Calculated properties

PBE0 predicts that δ-LiO<sub>5</sub>V<sub>2</sub> has an atomic volume of 12.6 A^3/atom. In the lab, it shows a volume of 12.53 Å³/atom (diffraction). r²SCAN predicts that As<sub>3</sub>In<sub>4</sub>RbTe<sub>2</sub> (No. 115) has an atomic volume of 32.3 A^3/atom. r²SCAN predicts that PmTa25C26 (R-3) has an atomic volume of 11.3 A^3/atom. rev-vdW-DF2 gives GeAs2Te4 (Pmn21) an atomic volume of 28.2 A^3/atom. r²SCAN predicts that ZrGa<sub>3</sub> intermetallic (No. 221) has an atomic volume of 17.1 A^3/atom. As measured, ZrGa3 (I4/mmm) has a volume of 17.21 Å³/atom (diffraction). r²SCAN predicts that LuIn3O6 (R3) has an atomic volume of 13.0 A^3/atom. r²SCAN gives Sc<sub>3</sub>MgNi<sub>4</sub> intermetallic (No. 166) an atomic volume of 15.2 A^3/atom. r²SCAN gives indium orthophosphate (No. 62) an atomic volume of 12.4 A^3/atom. As measured, InPO4 (Cmcm) has a volume of 11.75 Å³/atom (diffraction). HSE predicts that F<sub>3</sub>H<sub>2</sub>NZn<sub>2</sub> (No. 5) has an atomic volume of 15.3 A^3/atom. r2SCAN+rVV10 gives hafnium rhenium nitride (HfRe<sub>2</sub>N<sub>6</sub>) (No. 60) an atomic volume of 15.1 A^3/atom. HSE gives dibarium trisilicate (No. 14) an atomic volume of 16.0 A^3/atom. Measurements on it find a volume of 15.64 Å³/atom (diffraction). r²SCAN predicts that NiFe2InTe3 (C2/m) has an atomic volume of 23.1 A^3/atom. r²SCAN gives platinum rhodium oxide (PtRhO<sub>2</sub>) (No. 194) an atomic volume of 11.9 A^3/atom. r²SCAN gives AsBiO<sub>3</sub> (No. 19) an atomic volume of 15.3 A^3/atom. r²SCAN gives magnesium selenide (No. 36) an atomic volume of 25.6 A^3/atom. r²SCAN gives Li3Hg2Zn7In3S15 (Cm) an atomic volume of 20.1 A^3/atom. r2SCAN+rVV10 predicts that strontium yttrium oxide (SrY<sub>3</sub>O<sub>5</sub>) (No. 63) has an atomic volume of 14.6 A^3/atom. r²SCAN predicts that calcium gallium nitride (CaGa<sub>2</sub>N<sub>2</sub>) (No. 166) has an atomic volume of 13.2 A^3/atom. r²SCAN predicts that Hf<sub>4</sub>KO<sub>24</sub>Sb<sub>2</sub>Te<sub>2</sub>Y<sub>3</sub> (No. 147) has an atomic volume of 13.9 A^3/atom. r2SCAN+rVV10 gives Br<sub>4</sub>Ge<sub>3</sub>Se<sub>4</sub> (No. 111) an atomic volume of 34.2 A^3/atom. GGA-PBEsol predicts that B<sub>2</sub>C<sub>2</sub>Lu (No. 55) has an atomic volume of 9.7 A^3/atom. In experiments on B2C2Lu (P4/mbm), the volume is 9.76 Å³/atom (diffraction). r²SCAN gives tantalum nickel telluride (TaNiTe<sub>2</sub>) (No. 53) an atomic volume of 23.7 A^3/atom. r2SCAN+rVV10 predicts that strontium bismuth oxide (SrBi<sub>2</sub>O<sub>4</sub>) (No. 139) has an atomic volume of 17.4 A^3/atom. HSE predicts that Ti<sub>2</sub>CuAu<sub>3</sub>In<sub>2</sub> intermetallic (No. 115) has an atomic volume of 17.6 A^3/atom.